DFT results

- rhombohedral Ti3S3Se2Te in #146: HSE06+D3(BJ) volume 20 Å³ per atom
- rhombohedral Pb5S2Se3 in #160: DFT-PBEsol harmonic mean of the directional hole effective masses 0.591 m0
- Ti6In2ON in Fm-3m: WC (remark: doubtful: the smearing may have much effect on the result) net spin moment 0.0 μ_B/atom
- A15 Zr3Au: PET-OMAD-S (machine-learned potential) bulk modulus B 118 GPa
- rhombohedral RbLi2Sb in #166: AM05 volume 30 Å³ per atom
- tetragonal CsAgTe in #129: BEEF-vdW calculated min. direct gap 1.000 eV
- triclinic Pt2Se2ClF3 in #1: r2SCAN+rVV10 lowest zone-center optical phonon frequency (negative if imaginary) 68.71 cm-1
- monoclinic Cu2NiSiO4 in #10, +1.6% [001] uniaxial strain: DFT-HSE06 net spin moment 0.2 μ_B/atom
- hexagonal HfPdZn4 in #191: N12-SX calculated Eg 0.0 eV
- B20 CoSi in P213, +3% uniaxial strain along [111]: DFT-HSE06 elastic strain energy 8.397 meV per atom, σ (uniaxial, tension positive) 8.813 GPa
- BaGaAlSe4 in P4/nbm, +0.75% biaxial strain in the (001) plane: MACE-MPA-0 (machine-learned potential) (remark: without LO-TO splitting) top zone-centre optical mode 369 cm-1
- hexagonal HgPbSSe in #186: PET-OMat-S (machine-learned potential) (remark: without LO-TO splitting) top zone-centre optical mode 178 cm-1
- spinel cadmium gallium oxide: DSH calculated Eg 4.5 eV; vs lab value: band gap 3.5 eV (powder, diffuse reflectance)
- trigonal InGa7Se6S2 in #156, under an applied pressure of 2 GPa: rVV10 volume 24 Å³ per atom
- RuAl2 in Fddd, -3% biaxial strain in the (001) plane: DFT-r2SCAN lowest zone-center optical phonon frequency (negative if imaginary) 135.8 cm-1
- tetragonal Zn2Cu in #129, under biaxial strain of -3.6% in the (001) plane: vdW-DF-cx mean density of states in a window of roughly ±0.2 eV centred on EF 0.220 states/eV per atom
- cubic Fe3Si (triiron silicide) in #225, -2.4% [001] uniaxial strain: DFT-r2SCAN net spin moment 1.7 μ_B/atom; vs lab value: unstrained Fe3Si (D0_3, Fm-3m): saturation moment per atom 1.27 μB (6.5 K, bulk, prepared at 800 C)
- monoclinic Mg2Nb2S7 in #12: DFT-PBEsol harmonic mean of the directional hole effective masses 0.727 m0, isotropic shear modulus μ (Hill approximation) 14.12 GPa, VRH-averaged elastic modulus E 37.93 GPa, ν (Hill average) 0.343, speed of sound (longitudinal, polycrystalline) 4.540 km s⁻¹
- tetragonal PdNi2Al in #123, under an applied pressure of 7.5 GPa: EAM (force field) volume 13 Å³ per atom
- orthorhombic SiO2 (silicon(IV) oxide) in #20, [100]–[010] shear strain: +1.2%: DFT-r2SCAN (remark: without LO-TO splitting) top zone-centre optical mode 1259 cm-1; vs lab value: unstrained SiO2 (P42/mnm): highest zone-centre phonon 966.2 cm⁻¹ (Raman)
- trigonal InBNP in #156, under an applied pressure of 10 GPa: DFT-HSE06 volumetric strain -6.018 %
- CaMg2H6 in P4/mmm, +0.8% biaxial strain in the (110) plane: PET-MAD-S 1.6 (machine-learned potential) volume 12 Å³ per atom
- tetragonal antiperovskite Li2HOCl: rVV10 electron effective mass 0.50 m0
- Ge3TeSe8 in R-3m, on the lattice of Sn3TeSe8: DFT-HSE06 calculated Eg 0.0 eV
- orthorhombic MoWO5 in #38: DFT-r2SCAN (remark: without LO-TO splitting) top zone-centre optical mode 759 cm-1
- α-sodium ferrite: LDA+U (remark: not the ground state) largest on-site spin moment 4.169 Bohr magnetons; vs lab value: NaFeO2 (β, Pna21): ordered moment 4.2 μB (for Fe, 290 K)
- orthorhombic HfNi5 in #65: HISS calculated Eg 0.0 eV
- triclinic IBr3 in #2, under an applied pressure of 2 GPa: HSE06+D3 (remark: without LO-TO splitting) top zone-centre optical mode 244 cm-1
- tetragonal ZnCN2 (zinc carbodiimide) in #119: DFT-r2SCAN εs 7
- trigonal Si2SeS3 in #164: DFT (LDA) bulk modulus B 45 GPa
- tetragonal PdIn2 in #140, under biaxial strain of +0.8% in the (100) plane: DFT-HSE06 lowest zone-center optical phonon frequency (negative if imaginary) 75.54 cm-1
- Y2CoPdC in P4/mmm: DFT-r2SCAN calculated Eg 0.0 eV